Task: estimate the r²SCAN+rVV10 result for MgGa2SiN4 (space group Pmn21).
Answer: shear elastic modulus 112 GPa and Young's modulus 282 GPa

Task: estimate the r²SCAN result for Hf2Ta4C5 (space group C2/c).
Answer: shear elastic modulus 174 GPa and Young's modulus 424 GPa

Task: estimate the r²SCAN result for ScIrZn (space group Cmcm).
Answer: shear elastic modulus 55 GPa and Young's modulus 145 GPa

Q: What does r²SCAN give for calcium magnesium oxide (CaMgO2) (space group Pnma)?
A: The shear elastic modulus is 77 GPa and the Young's modulus is 193 GPa.

Q: What does r²SCAN give for Ag2In8As7Te3 (space group C2)?
A: The shear elastic modulus is 20 GPa and the Young's modulus is 54 GPa.

Task: estimate the r²SCAN result for AuTi4N3 (space group P63/mmc).
Answer: shear elastic modulus 115 GPa and Young's modulus 296 GPa

Task: estimate the r²SCAN+rVV10 result for Tl2HfO3 (space group P2_1).
Answer: shear elastic modulus 12 GPa and Young's modulus 32 GPa

Q: What does r²SCAN give for lanthanum(III) tungstate (La2W3O12) (space group C2/c)?
A: The shear elastic modulus is 30 GPa and the Young's modulus is 78 GPa.

Q: What does r²SCAN give for AcPd5Si (space group P4/mmm)?
A: The shear elastic modulus is 40 GPa and the Young's modulus is 109 GPa.

Task: estimate the r²SCAN result for Co2HfGe (space group P63/mmc).
Answer: shear elastic modulus 94 GPa and Young's modulus 236 GPa

Q: What does PBEsol give for Zr3Os3SiP2 (space group P-62m)?
A: The shear elastic modulus is 119 GPa and the Young's modulus is 307 GPa.

Task: estimate the r²SCAN result for Cu2Ta3S6 (space group P6_3/mmc).
Answer: shear elastic modulus 56 GPa and Young's modulus 145 GPa

Task: estimate the r²SCAN result for NbVAl2Si2 (space group C2).
Answer: shear elastic modulus 99 GPa and Young's modulus 242 GPa

Task: estimate the r²SCAN result for CsCl-type MnNi.
Answer: shear elastic modulus 70 GPa and Young's modulus 183 GPa

Q: What does r²SCAN give for LuTi7N8 (space group Fm-3m)?
A: The shear elastic modulus is 191 GPa and the Young's modulus is 466 GPa.

Q: What does r²SCAN+rVV10 give for K2CuNbSe4 (space group Fddd)?
A: The shear elastic modulus is 9 GPa and the Young's modulus is 24 GPa.

Q: What does r²SCAN give for YBe2 (space group P6/mmm)?
A: The shear elastic modulus is 40 GPa and the Young's modulus is 103 GPa.

Task: estimate the r²SCAN result for Lu8Zr7N6 (space group P-31m).
Answer: shear elastic modulus 63 GPa and Young's modulus 160 GPa

Task: estimate the r²SCAN+rVV10 result for NbO2Br (space group Pnma).
Answer: shear elastic modulus 31 GPa and Young's modulus 76 GPa

Task: estimate the r²SCAN result for RaBe13 (space group Fm-3c).
Answer: shear elastic modulus 84 GPa and Young's modulus 188 GPa

Q: What does r²SCAN give for TiWFe2Os2Al2 (space group I-42d)?
A: The shear elastic modulus is 150 GPa and the Young's modulus is 377 GPa.

Q: What does r²SCAN+U give for CrSiO3 (space group Pnma)?
A: The shear elastic modulus is 68 GPa and the Young's modulus is 178 GPa.

Experiment gives Sb2Te3 (R-3m) a shear modulus of 18 GPa (polycrystal, 300 K, resonant ultrasound) and a Young's modulus of 45 GPa (polycrystal, 300 K, resonant ultrasound).
Q: What does r²SCAN+D4 give for antimony telluride (Sb2Te3) (space group Pmma)?
A: The shear elastic modulus is 17 GPa and the Young's modulus is 42 GPa.

Q: What does r²SCAN give for xenotime YPO4 (space group I41/amd)?
A: The shear elastic modulus is 65 GPa and the Young's modulus is 171 GPa.